Simulation summary

[r2SCAN] Ge6Sn2Se7Te (Pm), (001) plane strained biaxially by -1.5%: volume per atom = 25.3 Å^3/atom
[PBE] Pd (Fm-3m): volume per atom = 15.2 Å^3/atom; vs experiment: volume 14.75 Å³/atom (diffraction)
[r2SCAN] tungsten platinum silicide WPtSi (Cmcm): volume per atom = 14.9 Å^3/atom
[PBEsol] Ba2CeZrO6 (P4/mmm), +2.4% uniaxial strain along [110]: volume per atom = 16.2 Å^3/atom
[GFN1-xTB (tight binding)] Ga5AlP6 (Pm), -1.5% biaxial strain in the (001) plane: volume per atom = 21.8 Å^3/atom
[PBEsol] Ni (Fm-3m), spins ferromagnetic: volume per atom = 10.4 Å^3/atom; vs experiment: Ni (Fm-3m): volume 10.94 Å³/atom (diffraction)
[LDA] BiBaO2Cl (Cmcm), (001) plane strained biaxially by -1%: volume per atom = 20.1 Å^3/atom
[PBEsol] AuAg3In intermetallic (R3m), (0001) plane strained biaxially by -0.75%: volume per atom = 17.8 Å^3/atom
[PBE] In2GaAsSb2 (Imm2): volume per atom = 32.2 Å^3/atom
[MACE-MPA-0 (machine-learned potential)] tungsten molybdenum chromium nitride WMo2CrN4 (P3m1), (0001) plane strained biaxially by -0.5%: volume per atom = 9.6 Å^3/atom
[MACE-MPA-0 (machine-learned potential)] BaCaZr2O6 (I-42m): volume per atom = 14.5 Å^3/atom
[PBE] gallium arsenide GaAs (P6_3/mmc): volume per atom = 19.8 Å^3/atom; vs experiment: GaAs (F-43m): volume 22.59 Å³/atom (diffraction)